DFT-PBEsol gives SrIrCoSi₂ (I4̄m2, #119) a C33 of 121.4 GPa, a C44 of 90.77 GPa, a direction-averaged Drude plasma frequency of 3.847 eV, an intraband plasma frequency ω_p (E ∥ ab) of 3.380 eV, a free-carrier plasma energy in the c direction of 4.643 eV and an orientationally averaged ρλ figure of merit of 19.04 10⁻¹⁶ Ω m².
PET-OMAD-S (machine-learned potential) gives Zr₂GaN (P6₃/mmc, #194) an incompressibility of 139 GPa.
PET-MAD-S 1.6 (machine-learned potential) gives MgSc3Pt2 (P4/mmm) an enthalpy of formation of -0.92 eV atom⁻¹.
SCAN0 gives Ba₃Ca₄O₇ (Immm, #71) a calculated direct band gap of 4.782 eV.
DFT (LDA) gives Cd₃Al₃SbAs₂Se₃ (Cm, #8) a reciprocal of the direction-averaged inverse hole effective mass of 0.186 m₀.
r2SCAN+SOC predicts that YZnSn₂ (P4/nmm, #129) (+1% biaxial strain in the (001) plane) has a DOS within ~0.2 eV of E_F of 0.371 states/eV per atom, a strain energy of 1.735 meV/atom and a mean biaxial stress (tension positive) of 1.219 GPa.
DFT-r2SCAN predicts that Nb₄CuGa (I422, #97) has a lowest optical-branch frequency at the BZ center (negative for an imaginary mode) of 106.8 cm⁻¹.
DFT-r2SCAN predicts that ilmenite-type ZnSnO₃ (-1.5% biaxial strain in the (0001) plane) has a unit cell dimension a of 5.220 Å, a c-axis lattice parameter of 14.25 Å, a D_calc of 6.876 g/cc, an average distance from each atom to its closest neighbor of 2.018 Å, a shortest Sn–X distance (X in the first shell) of 2.025 Å and a distance from tin to the furthest atom in its first coordination sphere of 2.110 Å. In experiments on unstrained ZnSnO3 (R-3), a = 5.284, c = 14.091 Å (powder, X-ray diffraction).
DFT-r2SCAN predicts that CsRb₂BiF₆ (R3, #146) (-0.5% biaxial strain in the (0001) plane) (remark: without LO-TO splitting) has a highest-frequency Γ mode without LO–TO splitting of 428 cm⁻¹.
DFT-PBEsol predicts that NbTiB₄ (P6/mmm, #191) (on the lattice of ZrTiB4) has a DOS within ~0.2 eV of E_F of 0.271 states/eV per atom, a direction-averaged Drude plasma frequency of 6.458 eV, an intraband plasma frequency ω_p (E ∥ ab) of 6.517 eV, a free-carrier plasma energy in the c direction of 6.340 eV, an orientationally averaged ρλ figure of merit of 9.048 10⁻¹⁶ Ω m² and a ρ_0λ within the basal plane of 8.877 10⁻¹⁶ Ω m².
DFT-r2SCAN predicts that SrBiAsO6 (P312) has a unit cell dimension a of 5.243 Å, a c-axis lattice parameter of 5.381 Å, a D_calc of 6.060 g/cc and an average distance from each atom to its closest neighbor of 1.957 Å.
DFT-PBEsol gives LaAlGe (I4₁md, #109) a unit cell dimension a of 4.310 Å, a c-axis lattice parameter of 14.73 Å, a D_calc of 5.789 g/cc and an average distance from each atom to its closest neighbor of 2.725 Å. Measurements on it find a = 4.336, c = 14.828 Å (diffraction).